Within r²SCAN+rVV10, ClSSr in Immm is found to have an atomic volume of 27.1 Å³/atom.
RuTe2Th3 in P4/mmm was studied in r²SCAN+rVV10, where its atomic volume equals 26.5 Å³/atom.
CuS7SiY3 in P63 was studied in r²SCANh, where its atomic volume equals 20.1 Å³/atom.
Ba2LaCu3O7 in Pmmm was studied in r²SCAN+rVV10, where its atomic volume equals 13.6 Å³/atom.
Within r²SCAN+rVV10, Ge2In6O9Pt in Fm-3m is found to have an atomic volume of 14.2 Å³/atom. Experiment gives it a volume of 14.14 Å³/atom (293 K, diffraction).
monocalcium aluminate in P21/m was studied in r²SCAN+rVV10, where its atomic volume equals 10.2 Å³/atom. Measurements on CaAl2O4 (P21/c) find a volume of 12.76 Å³/atom (diffraction).
Within r²SCAN+rVV10, AlCuS5Zn3 in P1 is found to have an atomic volume of 18.9 Å³/atom.
Within r²SCAN, NiTi4V7O28 in R3 is found to have an atomic volume of 15.8 Å³/atom.